At the DFT-PBE level, intermetallic ZrCu2Cd (No. 225) shows a computed energy gap of 0.00 eV.
According to r²SCAN hyperfine tensors, the NV⁻ defect in diamond containing 3.55% carbon-13 and strained by (−1.8, −1.8, −1.8)% has a number of nuclear memory qubits per defect of 1.36.
According to DFT-HSE06, Li4Re4O7SeF16 (P1) has a computed E_g^SOC of 2.19 eV.
According to DFT-PBE, intermetallic PdPtBe2(110) surface (No. 225) has a surface energy σ of 1.65 J/m².
According to VASP (PBE+U), the Li–O pair in Al6Ga30N36 has a level position in the gap, E_t − E_VBM of 1.057 eV, a nonradiative hole capture barrier of 0.135 eV, a base-10 logarithm of the hole capture coefficient of -6.04 cm³/s and a radiative electron trapping coefficient of 0.156 10⁻¹³ cm³/s.
According to r²SCAN+rVV10, As1 Nb1 S2 (No. 166) has a cell volume per atom of 20.3 Å^3/atom.
According to vdW-DF-cx, lanthanum oxyhydride (No. 62) has a calculated density of 6.00 g/cm3 and a formation energy ΔE_cp relative to the most competing phases of -44 meV per atom.
According to DFT-r2SCAN, CsNaPd4As4 (C2/m) has a computed energy gap of 0.00 eV.
At the DFT-r2SCAN level, Cu2InAlO4 (copper indium aluminum oxide) (No. 15) shows a magnetic moment per atom of 0.00 μB per atom.
According to DFT-r2SCAN, intermetallic BaSrPdAg(001) surface (No. 59) has a workfunction of 2.00 eV.
According to DFT-PBE, intermetallic LiIrSn4 (No. 140) has a cell volume per atom of 21.4 Å^3/atom. In the lab, LiIrSn4 (I4/mcm) shows a volume of 20.21 Å³/atom (diffraction).
At the DFT-r2SCAN level, the (001) surface of Pt5GaP (P4/mmm) shows a workfunction of 5.62 eV.
At the DFT-r2SCAN level, hexagonal close-packed zinc shows a cell volume per atom of 14.3 Å^3/atom. Experimentally, it has a volume of 15.21 Å³/atom (diffraction).
At the DFT-r2SCAN level, Ge2 Sb1 Se1 Ti2 (No. 129) shows a calculated density of 6.82 g/cm3, a formation energy ΔE_cp relative to the most competing phases of 25 meV per atom, a cohesive energy of 4.35 eV per atom and a density of states at the Fermi level of 0.28 per eV per atom.
According to a learned potential, harmonic, on a structure that the potential relaxed and DFT didn't, Sr5Ni3Ga2O14 (strontium nickel gallium oxide) (No. 5) has a wavenumber of the lowest-lying q = 0 optical phonon computed with an ML potential (negative for an unstable mode) of 60 1/cm, a highest Γ-point phonon frequency without LO-TO splitting (machine-learning potential) of 773 1/cm, a phonon ω_min over cell-doubling q (ML potential, < 0 if imaginary) of 35 1/cm and a maximum phonon frequency (machine-learning potential) of 780 1/cm.
At the DFT code (PBEsol) level, Si: the Si(001) surface with 1 P and 1 H added, and 3 Si removed, structure 6f2cbb shows an energy relative to the initial configuration of -1.23 eV.
At the DFT-r2SCAN level, intermetallic Mg5Pd4Pt2Hg(001) surface (No. 99) shows a surface energy σ of 1.08 J/m².
According to DFT-r2SCAN, Na3TaO4 (P2/c) has a calculated density of 5.44 g/cm3, a formation energy ΔE_cp relative to the most competing phases of -97 meV per atom and a cohesive energy of 5.33 eV per atom.
According to a fit to the RPA's screening (on r²SCAN's bands), Zn4S3 (zinc sulfide) (No. 215) has an inverse screening length of 1.25 Å⁻¹.
At the DFT-r2SCAN level, SiC: 4H-SiC with 2 Al and 1 C added, and 3 Si removed, in charge state −2, structure 86b194 shows an energy relative to the initial configuration of -0.38 eV.
At the r²SCAN+rVV10 level, Ti4Re3HgBi (I4mm) shows a calculated density of 12.02 g/cm3, a cohesive energy of 5.52 eV per atom and a density of states at the Fermi level of 0.64 per eV per atom.
According to PBEsol, with faces that PET-OMat relaxed and DFT didn't, TlInF6 (thallium indium fluoride) (No. 148) has an E_form (5 nm NP, MLFF-only slab relaxation) of -2.066 eV per atom.
At the DFT-HSE06 level, threefold vacancy beside Nb and Mg in HfO2 at Δμ(O) = −2 eV shows a thermal depth of the first trapped electron of 2.43 eV, an optical trap energy of the first electron of 3.43 eV, a correlation energy U of the defect center of 0.800 eV and a binding energy E_b of 1.70 eV.
At the HSE06 defect energies with mass action level, WSe2:Nb ([Nb] = 10^19 cm⁻³, growth temperature 1000 °C, anion share 0.7) shows a log₁₀ of the hole density in cm⁻³ of 18.17, a log10 of the solid solubility limit in atoms/cm³ of 20.96 and a dopant chemical potential relative to saturation of -1.10 eV.